First-principles data

- zinc-blende CdTe (F-43m): PET-OMat-S (machine-learned potential) atomic volume 36.4 Å³/atom [lab value: volume 34.01 Å³/atom (diffraction)]